Within PET-MAD-S 1.6 (machine-learned potential), Hf7AlN2 (Fm-3m) is found to have a G_Hill of 80.19 GPa, a polycrystalline Young's modulus (Hill) of 201.6 GPa, a second-order elastic constant C11 of 236.0 GPa, a second-order elastic constant C12 of 89.47 GPa, a second-order elastic constant C44 of 85.19 GPa and a VRH Poisson's ratio of 0.257.
Within HLE17, orthorhombic ordered Cd0.25Mg0.75Te (Pmm2, orthorhombic) is found to have an absorption edge at α = 10 μm⁻¹ of 3.307 eV, a reflectivity at 589 nm of 17.39 %, a refractive index n (λ = 589 nm) of 2.431, an Im(ñ) at 589 nm of 0.000, a refractive index n (λ = 193 nm) of 2.036 and an Im(ñ) at 193 nm of 1.582.
Within SCAN+rVV10, ZrS2 (P63mc) is found to have a volume of 23.2 Å3/atom.
tetragonal IrAg2Ni (I4/mmm, tetragonal) was studied in GGA-PBEsol, where its volume equals 14.4 Å3/atom.
Within HSE, monoclinic TiZnCd2In3 (C2/m, monoclinic) is found to have a density of states N(E) averaged over approximately E_F ± 0.2 eV of 0.284 states/eV per atom.
monoclinic Ba2Au6AlTl5 (Pm, monoclinic) was studied in AM05 (remark: doubtful: it includes the strain energy of another functional's geometry), where its formation energy per atom equals -0.30 eV/atom.
Within BLYP, tetragonal Fe5Zn (P4/mmm, tetragonal) is found to have a net magnetic moment μ of 1.87 μB/atom.
V4Mo3Ru2 (P-3m1) (at 4 GPa) was studied in GGA-PBEsol, where its volume equals 13.6 Å3/atom.
C24H20Si (P-421c) (+0.5% biaxial strain in the (110) plane) was studied in rVV10 (remark: doubtful: the cell isn't fully relaxed), where its volume equals 9.6 Å3/atom. Experiment gives unstrained C24H20Si (P-421c) a volume of 10.29 Å³/atom (293 K, diffraction).
fluorite-type AuIn2 (+1.5% uniaxial strain along [111]) was studied in GGA-PBEsol, where its density of states N(E) averaged over approximately E_F ± 0.2 eV equals 0.345 states/eV per atom, its mean carrier speed at the Fermi energy equals 11.50 10⁵ m/s, its strain energy per atom equals 0.398 meV/atom and its stress along the uniaxial loading direction (positive for tension) equals 0.679 GPa.
tetragonal Hf6RuRh (I4/mmm, tetragonal) was studied in GGA-PBEsol, where its volume equals 18.9 Å3/atom.
Within HSE, orthorhombic BaAuO2 (Cmmm, orthorhombic) (remark: doubtful) is found to have a theoretical energy band gap of 0.46 eV.
trigonal TaSn3Te8 (P-3m1, trigonal) was studied in HSE03, where its density of states N(E) averaged over approximately E_F ± 0.4 eV equals 0.388 states/eV per atom.
Within r²SCAN, orthorhombic AuS2Cl (C222_1, orthorhombic) is found to have a harmonic average of the effective mass of holes over crystal directions of 1.492 mₑ.
Within r²SCAN, Ta8NiC4S8 (R-3m) (+1% biaxial strain in the (0001) plane) is found to have a density of states N(E) averaged over approximately E_F ± 0.4 eV of 0.250 states/eV per atom, a spin polarisation near the Fermi level of -14.13 % and a highest spin moment of any atom of 1.194 μ_B.
tetragonal ScTi2Fe3 (P4/mmm, tetragonal) was studied in SevenNet-l3i5 (machine-learned potential), where its formation energy per atom equals -0.39 eV/atom.
Within r²SCAN, rhombohedral Sn3Si4C2Ge5 (R3m, rhombohedral) is found to have an a-axis length of 3.873 Å, a c-axis length of 67.41 Å, a ρ_calc of 4.868 g/cm³ and an average distance from each atom to its closest neighbor of 2.283 Å.
tetragonal CdIr2Ga2 (P4/mbm, tetragonal) was studied in vdW-DF2 (remark: doubtful: it includes the strain energy of another functional's geometry), where its formation energy per atom equals -0.01 eV/atom.
cubic LiVRuSi (F-43m, cubic) (on the lattice of LiTaRuSi) was studied in SG4, where its incompressibility equals 124 GPa.
Sc3TiPd12 (P-3m1) was studied in GGA-PBEsol, where its volume equals 15.1 Å3/atom.
Within MS1, monoclinic Na4K2I5Cl (C2/m, monoclinic) is found to have a theoretical smallest direct gap of 4.361 eV.
Within r2SCAN+rVV10, trigonal CaH2Se2 (P-3m1, trigonal) (on the lattice of CaH2S2) is found to have a theoretical smallest direct gap of 3.223 eV.
Within GGA-PBEsol, tetragonal MnRh5Ag2 (I4/mmm, tetragonal) (remark: not the ground state) is found to have a density of states N(E) averaged over approximately E_F ± 0.2 eV of 0.982 states/eV per atom, a spin polarisation near the Fermi level of 24.39 %, a G_Hill of 96.83 GPa, a polycrystalline Young's modulus (Hill) of 251.4 GPa, a second-order elastic constant C11 of 312.7 GPa and a second-order elastic constant C12 of 170.0 GPa.
orthorhombic CaSiOSe2 (P2_12_12_1, orthorhombic) was studied in r²SCAN, where its formation energy per atom equals -1.96 eV/atom.
tetragonal NbW4Mo5 (P4/mmm, tetragonal) was studied in PET-OMat-S (machine-learned potential), where its incompressibility equals 260 GPa.
Within HSE06+D3, triclinic C20H16Br2 (P-1, triclinic) (+1.6% biaxial strain in the (001) plane, other dimensions held) is found to have a theoretical energy band gap of 4.25 eV.
Within GGA-PBEsol, monoclinic Cs4Pd2Te3Se (C2/m, monoclinic) (Cm order with 0% unlike pairs) is found to have a static dielectric constant ε_0 of 11.4.
Within r²SCAN, hexagonal FeZn2Al6 (P-62m, hexagonal) is found to have an a-axis length of 7.090 Å, a c-axis length of 3.007 Å, a ρ_calc of 4.421 g/cm³, an average distance from each atom to its closest neighbor of 2.520 Å, a min. Fe–1NN distance of 2.424 Å and a maximum distance from Fe to its first-shell neighbors of 2.577 Å.
tetragonal perovskite lead(II) titanate (+2.25% shear strain between [110] and [001]) was studied in r²SCAN, where its theoretical smallest direct gap equals 3.156 eV.
monoclinic Na2ScPSe2S2 (P2/m, monoclinic) was studied in optPBE-vdW, where its volume equals 21.5 Å3/atom.
Within PET-MAD-S 1.6+D3(BJ) (machine-learned potential), triclinic ZnTl3AsSe4 (P1, triclinic) is found to have a formation energy per atom of -0.31 eV/atom.
tetragonal MnCu14Sn (P4/mmm, tetragonal) was studied in MACE-MPA-0 (machine-learned potential), where its lowest q = 0 optical phonon frequency ν_opt (minus sign if imaginary) equals 71.34 cm-1.